Computed values

- CuNi₂Ru (112̄0) in R3m, 7.7 Å thick film: GAM density of electronic states g(E) within roughly 0.2 eV on either side of the Fermi level 1.309 states/eV per atom, spin polarization near the Fermi level -44.35 %, largest on-site spin moment 1.602 μB
- NaZnSb in P4/nmm, neutral Na interstitial, under -1.5% of biaxial strain in the (001) plane, 24-atom cell: TPSS density of electronic states g(E) within roughly 0.4 eV on either side of the Fermi level 0.166 states/eV per atom
- Ca₃SiO in Imma: SevenNet-l3i5 (machine-learned potential) volume 21 Å³ per atom; vs measured: Ca3SiO (Pnma): volume = 20.98 Å³/atom (diffraction)
- ordered Hf₀.₅Ti₁.₅Ga in Pmc2₁: rev-vdW-DF2 density of electronic states g(E) within roughly 0.4 eV on either side of the Fermi level 1.199 states/eV per atom
- In₅CoHf in P4/mmm, neutral missing In atom (12-fold site), 28-atom host supercell: PBEsol density of electronic states g(E) within roughly 0.4 eV on either side of the Fermi level 0.459 states/eV per atom
- AlWO₄ in P2₁/c: HISS density of electronic states g(E) within roughly 0.4 eV on either side of the Fermi level 0.217 states/eV per atom
- B₇P₂As₃Sb₂ in R3m: optB86b-vdW calculated largest energy gap near the Fermi level 0.416 eV, calculated electronic gap between occupied and empty levels 0.416 eV
- MnPSe₄ in C2/m, free-standing 2D crystal, 2-layer: PBEsol work function Φ 5.3 eV
- AlK₃O₃ in C2/m, Ge at the Al position, 1 of 4 replaced: SevenNet-l3i5+D3(BJ) (machine-learned potential) ΔE_sub 3.0 eV
- SnTiS₃Se, neutral missing S atom (site 4 of 6) in a sheet, 36-atom cell, μi = μi(pure element): r²SCAN formation energy 1.6 eV
- InAgMg₂S₄ in I4̄2m, Bi at the S position, dopant: Bi, 12.5%: r²SCAN calculated largest energy gap near the Fermi level 0.264 eV, calculated electronic gap between occupied and empty levels 0.207 eV
- ZrLiSe₂, slab model of the (112̄0) surface, ~11 Å thick, outermost Se replaced by Te: PBEsol density of electronic states g(E) within roughly 0.2 eV on either side of the Fermi level 0.325 states/eV per atom
- ordered SnSi₁.₅Ge₀.₅C₂ (010) in Imm2, 5.1 Å thick film: PBEsol density of electronic states g(E) within roughly 0.2 eV on either side of the Fermi level 0.453 states/eV per atom
- Al₂MnTi in P4/mmm: PBEsol volume 14 Å³ per atom
- IrLi₃O₄ in P1̄, neutral missing O atom (next to 2 Ir and 4 Li), 32-atom host supercell: GW (G0W0@r2SCAN) calculated electronic gap between occupied and empty levels 1.639 eV
- Hf3C2 in R-3m, (11-20) surface, 8.2 Å film: PBEsol density of electronic states g(E) within roughly 0.2 eV on either side of the Fermi level 0.589 states/eV per atom
- Pd5Se2 in P-1, P substituting for Se, 1 in 8: r2SCAN+SOC (remark: doubtful: it includes the strain energy of another functional's geometry) ΔE_sub -1.0 eV
- ordered Ga₀.₂Al₀.₈P₀.₄As₀.₆ (100) in I4̄m2, 4.0 Å thick film: HISS valence band maximum below the vacuum level 6.4 eV
- HfSi₂C₃ in Imm2, Lu at the Hf position, 1 of 9 replaced: r²SCAN total spin magnetic moment of the cell 0.998 μB, largest on-site spin moment 0.186 μB
- InAl₂YN₄ in C2/m: PBEsol calculated band gap 1.9 eV
- Zn₂HgCd₃Te₆ in P3m1: PBEsol bulk modulus B0 44 GPa
- CuNiTi₄ in P4/mmm, Mn at the Ni position, 1 of 4 replaced: HSE06 density of electronic states g(E) within roughly 0.4 eV on either side of the Fermi level 0.522 states/eV per atom
- Ni₂TaP₂ (101̄1) in P3̄m1, 13.8 Å thick film: optB86b-vdW density of electronic states g(E) within roughly 0.2 eV on either side of the Fermi level 0.589 states/eV per atom
- In₂Ni₆AuAg in Cm: SevenNet-0 (machine-learned potential) volume 14 Å³ per atom